Simulation summary

r2SCAN predicts that O_{i}^0 in intermetallic SrMgInAl2 (space group Imm2, No. 44) (25-atom supercell, referenced to the pure elements) has a formation energy E_f of -4.12 eV.
LDA gives intermetallic Sr3Rh4Bi4 (space group I-42m, No. 121) a DOS near EF (about ±0.4 eV) of 0.788 states/eV per atom and a largest on-site spin moment of 0.000 Bohr magnetons.
HSE06 predicts that Lu_{Sc} (next to 1 In, 12 Ni and 3 Sc) in intermetallic Sc3Ni8In (space group P3m1, No. 156) (11.1% Lu-doped) has a DOS near EF (about ±0.4 eV) of 0.473 states/eV per atom.
PBEsol predicts that ordered ScTiSi0.25Ge0.75 (space group I4mm, No. 107) has a formation enthalpy of -0.76 eV/atom.
PBEsol gives a (010) slab of intermetallic TiPt2 (approximately 8 Å thick, with Pd on the outermost Pt sites) a spin polarisation in the vicinity of the Fermi level of 10.87 % and a largest on-site spin moment of 0.514 Bohr magnetons.
SOGGA predicts that Vac_{Mo}^0 (site 1 of 2) in ordered MoVS1.5Te2.5 (space group P3m1, No. 156) (36-atom simulation cell) has a DOS near EF (about ±0.4 eV) of 0.572 states/eV per atom, a spin polarisation in the vicinity of the Fermi level of -11.70 %, a net spin magnetization integrated over the cell of 4.887 Bohr magnetons and a largest on-site spin moment of 0.884 Bohr magnetons.
r2SCAN+SOC gives WOF3 (space group Cmcm, No. 63) a DOS near EF (about ±0.2 eV) of 0.622 states/eV per atom.
SCAN+rVV10 predicts that ordered Mg0.5Zn0.375Cd0.125Te (space group C2, No. 5) has a hole eff. mass (directional harmonic avg.) of 0.327 m_e.
r2SCAN+D4 gives a neutral Al vacancy (site 3 of 4) in GaAlTeSe (space group P3m1) (48-atom cell) (remark: doubtful) a net spin magnetization integrated over the cell of 0.375 Bohr magnetons and a largest on-site spin moment of 0.029 Bohr magnetons.
r2SCAN predicts that the (101) facet of intermetallic Nb2Co (space group I4/mcm, No. 140) (9.6 Å slab) has a work function of 4.09 eV.
r2SCAN+D3(BJ) gives BaGeP2 (space group I-42d) (remark: doubtful: it includes the strain energy of another functional's geometry) a formation enthalpy of -0.71 eV/atom.
r2SCAN predicts that the (11-20) facet of intermetallic CoCu2 (space group P-6m2, No. 187) (6.2 Å slab) has a DOS near EF (about ±0.2 eV) of 0.483 states/eV per atom, a spin polarisation in the vicinity of the Fermi level of -45.67 % and a largest on-site spin moment of 2.088 Bohr magnetons.
r2SCAN predicts that intermetallic Ti6Rh7Al16 (space group Fm-3m, No. 225) has a cell parameter a of 12.04 Å.
MVS predicts that In_{i}^0 in ordered In2.5Ga0.5S4 (space group I-4, No. 82) (28-atom simulation cell) has a DOS near EF (about ±0.4 eV) of 0.222 states/eV per atom.
BLYP predicts that Br_{Zn} (site 1 of 2) in black ZnP2 (substitution level 1/16) (remark: doubtful) has a net spin magnetization integrated over the cell of 0.243 Bohr magnetons and a largest on-site spin moment of 0.034 Bohr magnetons.
PET-OMAD-S (machine-learned potential) gives the (11-20) surface of Ru2PtAg (space group R3m) (5.4 Å film) a surface energy σ of 2.39 J/m2.
HSE06 gives zirconium manganese antimonide (Zr5MnSb3) (space group P6_3/mcm, No. 193) a DOS near EF (about ±0.4 eV) of 0.517 states/eV per atom, a spin polarisation in the vicinity of the Fermi level of -3.98 % and a largest on-site spin moment of 4.257 Bohr magnetons.
r2SCAN+rVV10 gives Mg substituting for As in Cu3AsSe4 (space group I-42m) (1 in 4) (remark: doubtful: it includes the strain energy of another functional's geometry) a ΔE_sub of -2.06 eV.
HSE03 gives magnesium lutetium titanium oxide (MgLu2TiO6) (space group P2_1/c, No. 14) a calculated direct band gap of 4.976 eV.
HSE06 predicts that the (010) facet of lanthanum cobalt platinum germanide (La2CoPtGe4) (space group Amm2, No. 38) (4.3 Å slab) has a work function of 3.33 eV.
LDA predicts that the (001) facet of intermetallic Ti2Rh3 (space group I4/mmm, No. 139) (14.9 Å slab) has a work function of 4.68 eV.
HSE06 predicts that MgCu3S2Te2 (space group C2, No. 5) (remark: doubtful: it includes the strain energy of another functional's geometry) has a formation enthalpy of -0.38 eV/atom.
r2SCAN+D3(BJ)-ATM predicts that the (11-20) facet of Y4SnC2Bi (space group P-6m2, No. 187) (7.2 Å slab) has a work function of 2.50 eV.
LDA predicts that the (010) facet of sodium copper chromium telluride (Na2Cu2CrTe4) (space group C2/m, No. 12) (4.0 Å slab) has a work function of 4.99 eV.
HSE06 gives In_{Cu} in stannite Cu2CdGeSe4 (space group I-42m, No. 121) (substitution level 1/8) (remark: doubtful: it includes the strain energy of another functional's geometry) a ΔE_sub of 1.68 eV.
HSE12s predicts that Sn_{Pd}^0 (site 2 of 3) in intermetallic Ca2Pd4Ga3Sn (space group P-4m2, No. 115) (30-atom simulation cell) has a DOS near EF (about ±0.4 eV) of 0.367 states/eV per atom.
HISS predicts that potassium silver vanadium selenide (K2AgVSe4) (space group Fddd, No. 70) has a calculated largest Eg near the Fermi energy of 2.339 eV and a calculated energy gap between occupied and unoccupied states of 2.339 eV.
LDA+U gives the (100) surface of KH2MnPO5 (space group Pmn21) (11.3 Å film) (remark: not the ground state) a magnetic moment of 0.50 Bohr magnetons per atom.
HSE06+D3(BJ) gives a sheet of Zr3TaTe8 (space group R-3m) (1 layer) a calculated bandgap of 0.00 eV.
vdW-DF3-opt2 predicts that a neutral Zn vacancy in Sc4AgZn2Al (space group R-3m) (32-atom cell, from the pure elements) (remark: doubtful: it includes the strain energy of another functional's geometry) has a formation energy E_f of 1.70 eV.
HSE06 predicts that ordered Ga0.75Al0.25N (space group R3m, No. 160) has a calculated direct band gap of 3.441 eV. In the lab, Ga0.75Al0.25N (alloy, P63mc) shows a band gap of 3.95 eV (film, 106 nm, 300 K, spectroscopic ellipsometry).
BEEF-vdW predicts that Sr_{La} (13-fold site) in intermetallic Mg3La4Y (space group P4/mmm, No. 123) (substitution level 1/16) has a DOS near EF (about ±0.4 eV) of 1.293 states/eV per atom.